Simulation summary

DFT (r2SCAN) run on ordered Mg0.5Cd0.5PtIn (space group P-4m2), +1% (001) biaxial strain (remark: without LO-TO splitting) finished: top optical phonon = 246 cm⁻¹
DFT-PBEsol run on Ag2AlAsS4 (space group P1) finished: energy of formation = -0.37 eV per atom
hybrid DFT (HSE06) run on CsBr (space group P63/mmc) (remark: without LO-TO splitting) finished: top optical phonon = 84 cm⁻¹ [observed: CsBr (Pm-3m): highest zone-centre phonon 76.39 cm⁻¹ (measured phonon dispersion)]
LDA+SOC run on FrBe2BO3F2 (space group R32) finished: calculated smallest direct gap = 5.677 eV
DFT (r2SCAN) run on Zr2N (space group P-3m1) finished: density of states within about 0.2 eV of the Fermi level = 0.898 states/eV per atom, mean Fermi velocity = 2.741 10⁵ m/s
vdW-DF3-opt1 run on Na4TlI5 (space group Immm) finished: energy of formation = -1.41 eV per atom
hybrid DFT (HSE06) run on Au3AgZn4 (space group R-3m) (remark: without LO-TO splitting) finished: top optical phonon = 156 cm⁻¹
hybrid DFT (HSE06) run on Rh3Sn (space group Pm-3m) finished: elastic constant C44 = 123.0 GPa, Poisson's ratio (Hill average) = 0.346, longitudinal speed of sound in a polycrystal = 5.314 km/s, transverse speed of sound in a polycrystal = 2.581 km/s, elastic Debye temperature = 350.9 K
hybrid DFT (HSE06) run on Mn2Co3Tl (space group Cmmm) (remark: doubtful: it relaxed to a cell whose proportions differ from the given one's by over 8%) finished: density of states within about 0.2 eV of the Fermi level = 0.289 states/eV per atom, spin polarisation near the Fermi level = -16.11 %, largest spin moment on one atom = 4.141 μB
DFT (r2SCAN) run on ScInCaSe3 (space group Cmcm) finished: mean electronic relative permittivity = 7.872, long-wavelength refractive index (mean over directions) = 2.806
hybrid DFT (HSE06) run on LaNiAl4Ge2 (space group R-3m) finished: lowest optical phonon at the zone centre (negative if imaginary) = 82.21 cm⁻¹
r2SCAN+rVV10 run on Hf3Sn2SSe9 (space group P3m1) finished: energy of formation = -1.13 eV per atom